* HfZrO4 (Pc): AM05 calculated VBM–CBM gap 3.75 eV
* (110)-oriented zinc-blende GaP surface (F-43m, No. 216), film thickness 7.8 Å: HSE06@PBE calculated VBM–CBM gap 1.96 eV [expt.: bulk GaP (zinc blende, F-43m): band gap = 2.26 eV (indirect)]
* (100)-oriented rutile SnO2 surface, film thickness 9.5 Å: HSE06@PBE calculated VBM–CBM gap 3.01 eV [expt.: bulk SnO2 (P42/mnm): band gap = 3.6 eV (300 K, optical)]
* 1T-PtSSe: LDA (VWN) calculated VBM–CBM gap 0.00 eV